DFT results

SnGeS3 (space group #9) by r2SCAN+rVV10 (remark: without LO-TO splitting) -> highest zone-center phonon 429 cm⁻¹; vs lab value: SnGeS3 (P21/c): highest zone-centre phonon 432 cm⁻¹ (single crystal, 4.2 K, unpolarised Raman scattering)
Sr2H2IBr (space group #99) by r2SCAN+rVV10 (remark: without LO-TO splitting) -> highest zone-center phonon 926 cm⁻¹
titania (TiO2) (space group #14) by r2SCAN (remark: without LO-TO splitting) -> highest zone-center phonon 822 cm⁻¹; vs lab value: TiO2 (rutile, P42/mnm): highest zone-centre phonon 826 cm⁻¹ (Raman)
Li3BiBr6 (space group R3) by r2SCAN (remark: without LO-TO splitting) -> highest zone-center phonon 249 cm⁻¹
BiB3S6 (space group R3) by r2SCAN+rVV10 (remark: without LO-TO splitting) -> highest zone-center phonon 968 cm⁻¹
RaLiBr3 (space group #167) by r2SCAN+rVV10 (remark: without LO-TO splitting) -> highest zone-center phonon 294 cm⁻¹
ZrBa2O3F2 (space group #119) by r2SCAN+rVV10 (remark: without LO-TO splitting) -> highest zone-center phonon 550 cm⁻¹
tetradymite-type Sb2Te2S by r2SCAN (remark: without LO-TO splitting) -> highest zone-center phonon 209 cm⁻¹
BeKBr3 (space group #71) by r2SCAN+rVV10 (remark: without LO-TO splitting) -> highest zone-center phonon 573 cm⁻¹
LuLiO2 (space group #62) by r2SCAN (remark: without LO-TO splitting) -> highest zone-center phonon 692 cm⁻¹
TlMgSb (space group #62) by r2SCAN+rVV10 (remark: without LO-TO splitting) -> highest zone-center phonon 240 cm⁻¹
cesium silver bismuth chloride (Cs2AgBiCl6) (space group #164) by r2SCAN+rVV10 (remark: without LO-TO splitting) -> highest zone-center phonon 260 cm⁻¹; vs lab value: Cs2AgBiCl6 (Fm-3m): highest zone-centre phonon 282 cm⁻¹ (powder, Raman)
CsTlF4 (space group Amm2) by r2SCAN (remark: without LO-TO splitting) -> highest zone-center phonon 485 cm⁻¹
BeB2C2 (space group #26) by r2SCAN (remark: without LO-TO splitting) -> highest zone-center phonon 1242 cm⁻¹
ScCsSe2 (space group #166) by r2SCAN+rVV10 (remark: without LO-TO splitting) -> highest zone-center phonon 274 cm⁻¹
Be3ZnTe4 (space group #121) by r2SCAN (remark: without LO-TO splitting) -> highest zone-center phonon 499 cm⁻¹
K2SeBr2Cl4 (space group I4/m) by r2SCAN+rVV10 (remark: without LO-TO splitting) -> highest zone-center phonon 274 cm⁻¹
SnCuTb3Se7 (space group #173) by r2SCAN (remark: without LO-TO splitting) -> highest zone-center phonon 259 cm⁻¹
Hg2SCN (space group #8) by r2SCAN+D4 (remark: without LO-TO splitting) -> highest zone-center phonon 2126 cm⁻¹
Al3Ga3Ca4O12Te (space group #218) by r2SCAN (remark: without LO-TO splitting) -> highest zone-center phonon 888 cm⁻¹
HfBa2Te2Se2 (space group #62) by r2SCAN+rVV10 (remark: without LO-TO splitting) -> highest zone-center phonon 272 cm⁻¹
VNbNa2O6 (space group #146) by PBEsol (remark: without LO-TO splitting) -> highest zone-center phonon 804 cm⁻¹
ZrLi2Rb2Te4 (space group #72) by r2SCAN (remark: without LO-TO splitting) -> highest zone-center phonon 331 cm⁻¹
V2O11S2 (space group #14) by r2SCAN (remark: without LO-TO splitting) -> highest zone-center phonon 1247 cm⁻¹
CsPb2ClF4 (space group R-3m) by r2SCAN+rVV10 (remark: without LO-TO splitting) -> highest zone-center phonon 439 cm⁻¹
AuNaS2 (space group #38) by r2SCAN (remark: without LO-TO splitting) -> highest zone-center phonon 347 cm⁻¹
Na3Lu2(PO4)3 (space group C2/c) by r2SCAN (remark: without LO-TO splitting) -> highest zone-center phonon 1163 cm⁻¹
GdFeO3-type RhBiO3 by r2SCAN (remark: without LO-TO splitting) -> highest zone-center phonon 583 cm⁻¹
NbSe2Cl2 (space group P-1) by r2SCAN+rVV10 (remark: without LO-TO splitting) -> highest zone-center phonon 353 cm⁻¹
SnGaAgSe4 (space group #82) by r2SCAN+rVV10 (remark: without LO-TO splitting) -> highest zone-center phonon 248 cm⁻¹
cubic CaZrF6 (space group Fm-3m) by r2SCAN (remark: without LO-TO splitting) -> highest zone-center phonon 629 cm⁻¹; vs lab value: highest zone-centre phonon 637 cm⁻¹ (powder, 295 K, micro-Raman)
Lu2AsO4(N3) (space group P-1) by r2SCAN+rVV10 (remark: without LO-TO splitting) -> highest zone-center phonon 2239 cm⁻¹